Simulation summary

We ran r2SCAN+rVV10 on AuIn5Te8 [C2] and found that its mean atomic volume is 34.7 Å3/atom. When orthorhombic Co2Sn3Y3 [No. 63] is calculated with r2SCAN, the mean atomic volume is 22.4 Å3/atom. When tetragonal CCo2RuY [No. 123] is calculated with r2SCAN, the mean atomic volume is 12.8 Å3/atom. When half-Heusler PtSbY is calculated with r2SCAN, the mean atomic volume is 23.8 Å3/atom. In experiments on it, the volume is 23.05 Å³/atom (diffraction). When tetragonal AgNbPt6 [No. 123] is calculated with r2SCAN, the mean atomic volume is 15.6 Å3/atom. We ran r2SCAN on Sc2CrMn3 [P63/mmc] and found that its mean atomic volume is 17.3 Å3/atom. When rhombohedral Ce3Li4Se8 [No. 166] is calculated with r2SCAN+rVV10, the mean atomic volume is 26.3 Å3/atom. When orthorhombic As2CaCuSr [No. 36] is calculated with r2SCAN, the mean atomic volume is 24.4 Å3/atom.